Simulation summary

Sr2PbTiO6 (space group P21/c) / r2SCAN shifted to the HSE06 gap / refractive index at long wavelengths: 2.17 / electronic permittivity: 4.73 / refractive index at 589 nm: 2.26 / birefringence at long wavelengths: 0.009 / birefringence at 589 nm: 0.010 / Abbe number: 17
orthorhombic MnNi₅Pt₆ (space group Cmmm) / r2SCAN meta-GGA / resistivity times mean free path along worst axis: 11.1 ×10⁻¹⁶ Ω m² / spin polarisation of current: 54 %
tetragonal CePd₂GeSi (space group I4mm) / r2SCAN meta-GGA / quadrupole coupling size (Ge): 18.7 MHz / highest NQR line (Ge): 3.11 MHz / field gradient Vzz (Si): 1.99 ×10²¹ V/m² / field gradient's asymmetry (Si): 0.00
monoclinic Ba₃Ga₂Al₄ (space group C2/m) / r2SCAN meta-GGA / electrons per atom (filled shells, Al 3p): 2.5 / band centre from the Fermi level (filled shells, Al 3p): -2.17 eV
orthorhombic Ag₂PdO₂ (space group Immm) / r2SCAN meta-GGA / bulk over shear modulus: 5.20 / longitudinal sound speed: 3.92 km/s / transverse sound speed: 1.53 km/s / mean sound speed: 1.74 km/s / Debye temperature: 217 K / minimum lattice thermal conductivity: 0.68 W/(m K)
tetragonal BaPd₂As₂ (space group P4/mmm) / r2SCAN meta-GGA / colour CIELAB (L*): 68 / colour CIELAB (a*): -1 / colour CIELAB (b*): 5 / colour CIELAB (C*): 5
triclinic C₆H₈N₂O₃ (space group P1̄) / r2SCAN+rVV10 / electrons per atom (filled shells, N 2p): 3.8 / band centre from the valence band top (filled shells, N 2p): -4.99 eV
monoclinic RuHBrCl₆ (space group C2) / r2SCAN+rVV10 shifted to the HSE06 gap / refractive index at long wavelengths: 2.24 / electronic permittivity: 5.02 / refractive index at 589 nm: 2.09 / birefringence at long wavelengths: 0.618 / birefringence at 589 nm: 0.396 / onset of direct absorption at 1 per μm: 1.62 eV
cubic Ni₂₁Si₂B₆ (space group Fm3̄m) / r2SCAN meta-GGA / elastic constant (C11): 366 GPa / elastic constant (C12): 192 GPa / elastic constant (C44): 87.6 GPa
tetragonal LaNiSb₂ (space group P4/nmm) / r2SCAN meta-GGA / reflectance (450 nm): 40 % / reflectance (550 nm): 49 % / reflectance (633 nm): 43 % / reflectance (650 nm): 43 %
CsHoSiS4 (space group P212121) / r2SCAN+rVV10 (remark: 4f levels left out) / gap slope with pressure: -32.2 meV/GPa / calculated gap slope with log volume: 0.93 eV / calculated least direct gap slope with log volume: 0.97 eV / hydrostatic bulk modulus: 28.7 GPa
NaNi(CO3)(SO4) (space group P21) / r2SCAN+U / calculated band gap: 1.08 eV
monoclinic Y₆PTe₅ (space group C2/m) / r2SCAN+rVV10 / states at the Fermi level: 0.48 per eV per atom
cubic TlAg₃ZrTe₄ (space group P4̄3m) / r2SCAN+rVV10 shifted to the HSE06 gap / direct absorption at 589 nm: 0.00 per μm / efficiency of an ideal solar cell 0.5 μm thick by direct absorption: 8.6 %
NdZnPO (space group R-3m) / r2SCAN meta-GGA (remark: 4f levels left out) / gap slope with pressure: 14.9 meV/GPa / calculated gap slope with log volume: -1.55 eV / calculated least direct gap slope with log volume: -1.95 eV / hydrostatic bulk modulus: 104 GPa
NaY(SeO3)2 (space group Pna21) / r2SCAN meta-GGA / nearest neighbours (Se–O): 1.69 Å / nearest neighbours (Y–O): 2.26 Å / nearest neighbours (Na–O): 2.39 Å
rhombohedral LiPaSb₂S₆ (space group R3) / r2SCAN+rVV10 / electrons per atom (filled shells, S 3p): 4.6 / band centre from the valence band top (filled shells, S 3p): -2.16 eV
SmMn7O12 (space group Im-3) / r2SCAN+U / colour CIELAB (L*): 38 / colour CIELAB (a*): -7 / colour CIELAB (b*): -7 / colour CIELAB (C*): 10
double perovskite Ba₂DyNbO₆ / r2SCAN meta-GGA / electrons per atom (filled shells, O 2p): 5.1 / band centre from the valence band top (filled shells, O 2p): -1.65 eV
higher manganese silicide Mn₄Si₇ / r2SCAN meta-GGA / hydrostatic bulk modulus: 154 GPa
orthorhombic Sc₅CoAg₂ (space group Pbam) / r2SCAN meta-GGA / net magnetic moment: 0.01 μB per atom
CaZnSi2O6 (space group C2/c) / r2SCAN meta-GGA / volume: 12.4 Å³ per atom [experiment: volume 11.10 Å³/atom (298 K, diffraction)]
Li3CuO2 (space group Ibam) / r2SCAN meta-GGA / electron mass (along a): 0.82 m_e / electron mass (along c): 1.1 m_e / electron mass (along b): 1.2 m_e
La5NiAg4 (space group P4/mmm) / r2SCAN meta-GGA / electrons per atom (filled shells, La 5d): 2.3 / band centre from the Fermi level (filled shells, La 5d): -1.76 eV / electrons per atom (filled shells, La 4f): 0.2 / band centre from the Fermi level (filled shells, La 4f): -1.44 eV / electrons per atom (filled shells, Ni 3d): 8.8 / band centre from the Fermi level (filled shells, Ni 3d): -1.67 eV